DFT results

When Zn5HgS4Se2 (space group Cm, #8) is calculated with PBEsol, the ΔH_f is -0.67 eV atom⁻¹. When a sheet of Ga2TeSe (space group P3m1) (1 layer) is calculated with r²SCAN+D3(BJ) (remark: doubtful: it includes the strain energy of another functional's geometry), the ΔH_f is -0.47 eV atom⁻¹. We ran r²SCAN+rVV10 on an isolated sheet of MnSb2F12 (space group P-1, #2) (N = 2 layers) (remark: doubtful) and found that its hole effective mass m_h* harmonically averaged over directions is 4.145 m₀. We ran PBE+D3 on Al2NP(11-20) surface (space group R3m, #160) (10.3 Å thick layer) and found that its VBM depth below vacuum is 4.91 eV. When a neutral sulfur-site vacancy (V_S) in CaYPS (space group Pmmm, #47) (-1.6% biaxial strain in the (100) plane of the ordered structure, 32-atom supercell) is calculated with PBEsol (remark: doubtful), the DOS within ~0.4 eV of E_F is 0.187 states/eV per atom. We ran HSE06@PBE on an isolated sheet of ordered BiBr0.5I0.5Cl2 and found that its calculated band gap is 3.88 eV. We ran PBE+D3(BJ) on an isolated sheet of Sb2Te3 (space group R-3m, #166) (N = 2 layers) and found that its conduction band minimum below the vacuum level is 4.25 eV. When ordered Na0.25Li0.75H (space group Pm-3m, #221) is calculated with r²SCAN+D3(BJ)-ATM, the ε_s is 19.9. When Cr4Fe3RuN2 (space group I4/mmm, #139) is calculated with MACE-MPA-0 (machine-learned potential), the elastic Debye temperature θ_D is 586.1 K. In experiments on Ru (hcp, P63/mmc), the work function is 4.52 eV (photoelectric). We ran LDA on face-centered cubic Ru(111) surface (6.6 Å thick layer) and found that its work function Φ is 5.41 eV. When the (110) surface of Heusler ScCu2In (space group Fm-3m) (9.1 Å film) is calculated with PBEsol, the DOS within ~0.2 eV of E_F is 0.623 states/eV per atom. In experiments on AlAs (F-43m), the shear modulus is 44 GPa, the Young's modulus is 116 GPa, the C11 is 119.3 GPa (zinc blende, 300 K), the C12 is 57.2 GPa (zinc blende, 300 K), the C44 is 57 GPa (zincblende, 298 K) and the Poisson's ratio is 0.27. When zinc-blende AlAs (space group F-43m) is calculated with PBE+D3, the shear modulus (VRH average) is 39.99 GPa, the Young's modulus (Voigt–Reuss–Hill average) is 100.7 GPa, the second-order elastic constant C11 is 105.5 GPa, the second-order elastic constant C12 is 51.93 GPa, the second-order elastic constant C44 is 52.34 GPa and the ν (Hill average) is 0.259. In the lab, Sn (I41/amd) shows a mean surface energy of 0.685 J/m² (at the melting point). We ran PET-OMAD-S (machine-learned potential) on the (101) face of white tin (Sn) (22.7 Å thick layer) and found that its surface energy per unit area is 0.47 J/m2. Measurements on KTcO4 (I41/a) find a volume of 16.99 Å³/atom (diffraction). We ran revPBE on scheelite-type KTcO4 and found that its volume per atom is 20.0 A^3/atom. We ran PBE+D3(BJ) on substitutional niobium on the hafnium site (Nb_Hf) in 1T-HfSe2 (substituted fraction x = 1/9) (remark: doubtful) and found that its total spin magnetic moment of the cell is 0.320 Bohr magnetons and its highest spin moment of any atom is 0.136 Bohr magnetons. We ran PBEsol on ordered Mg0.75Zn0.25O (space group Cmmm, #65) and found that its a is 5.971 Å, its lattice parameter b is 8.453 Å and its c is 2.993 Å. When Al6As2PSb3 (space group P31m, #157) is calculated with PBE, the ΔH_f is -0.30 eV atom⁻¹. We ran rVV10 on ordered Sn0.5Ge0.5Se0.5Te0.5 (space group Pm, #6) and found that its ΔH_f is -0.25 eV atom⁻¹. We ran PBE on a neutral nitrogen-site vacancy (V_N) in AlBNP (space group P3m1, #156) (-1% biaxial strain in the (0001) plane of the ordered structure, 36-atom supercell) and found that its maximum host-atom displacement is 0.079 Å. We ran PBE on Au substituting for Cd (site 2 of 2) in MgCd4O5 (space group C2/m) (1 in 12) (remark: doubtful: it includes the strain energy of another functional's geometry) and found that its ΔE_sub is 3.29 eV. When Pt2Ga3(0001) surface (space group P-3m1, #164) (10.4 Å thick layer) is calculated with PBEsol, the surface energy per unit area is 1.21 J/m2. We ran WC on substitutional nitrogen on the oxygen site (N_O) in layered LiNbO2 (substituted fraction x = 1/16) (remark: doubtful: it includes the strain energy of another functional's geometry) and found that its ΔE_sub is 2.97 eV. In experiments on PdSe2 (Pbca), the volume is 21.20 Å³/atom (diffraction). We ran SevenNet-l3i5 (machine-learned potential) on cubic PdSe2 and found that its volume per atom is 20.5 A^3/atom. We ran MACE-MPA-0 (machine-learned potential) on ScV2Ni2N5 (space group Cmmm) (remark: doubtful: the cell and its end members may not have kept one structure) and found that its energy of mixing ΔE_mix (reference states: ScV4N5 and ScNi4N5, both in space group P4/mmm) is -105.7 meV/atom. We ran PBE on substitutional hafnium on the titanium site (Hf_Ti) in B1 TiC (substituted fraction x = 1/16) and found that its a is 4.359 Å, its doped-site bond distance d_avg, averaged over the 6 nearest neighbours is 2.227 Å and its volume change per atom is 1.606 %. When a neutral oxygen-site vacancy (V_O) (next to 2 Al and 1 Ge) in Al4GeO8 (space group C2/m, #12) (26-atom supercell, referenced to the pure elements) is calculated with PBEsol, the ΔE_f is 5.57 eV. When substitutional antimony on the tellurium site (Sb_Te) in CsAuTe (space group Pmma, #51) (-2.4% biaxial strain in the (001) plane, 1/8 doping) is calculated with r2SCAN, the total spin magnetic moment of the cell is 1 Bohr magnetons and the highest spin moment of any atom is 0.288 Bohr magnetons. When PtNiGe2 (space group P2_1/m, #11) is calculated with PBEsol, the volume per atom is 14.7 A^3/atom. When Ti2Ni2SiGe (space group Pmn21) is calculated with RPBE (remark: doubtful: it includes the strain energy of another functional's geometry), the ΔH_f is -0.73 eV atom⁻¹. When LaAuSb2 (space group P4/nmm, #129) is calculated with PBEsol (remark: doubtful: it includes the strain energy of another functional's geometry), the ΔH_f is -0.76 eV atom⁻¹. We ran LDA on CoNiB2 (space group Amm2) (remark: doubtful: it includes the strain energy of another functional's geometry) and found that its ΔH_f is -0.35 eV atom⁻¹. We ran PET-OMat-S (machine-learned potential) on ordered In0.5Ga0.5As (space group Pmn2_1, #31) and found that its volume per atom is 26.6 A^3/atom.